Computed values

ordered AlP<sub>0.5</sub>Sb<sub>0.5</sub> [R3m], neutral V<sub>Al</sub> center (next to 3 P and 1 Sb), 28-atom host supercell by RPBE -> computed widest DOS gap near the Fermi level E<sub>F</sub> 0.675 eV, computed HOMO-LUMO gap 0.000 eV
ScInCS [P3m1], neutral C vacancy, 36-atom cell by r2SCANh (remark: doubtful) -> computed widest DOS gap near the Fermi level E<sub>F</sub> 0.716 eV
Ba<sub>2</sub>ZrSnO<sub>6</sub> [Fm-3m], Sb<sub>Sn</sub> center, 1 out of 4 by vdW-DF-C09 -> computed widest DOS gap near the Fermi level E<sub>F</sub> 1.606 eV, computed HOMO-LUMO gap 0.000 eV [expt.: undoped BaZr0.5Sn0.5O3 (alloy, Pm-3m): band gap 4.2 eV (UV-vis diffuse reflectance at room temperature)]
chalcopyrite CdGeP2 [I-42d], Mg substituting for Cd, 1 in 8 by mBJ -> computed widest DOS gap near the Fermi level E<sub>F</sub> 1.869 eV, computed HOMO-LUMO gap 1.869 eV [expt.: undoped CdGeP2 (chalcopyrite, I-42d): band gap 1.72 eV]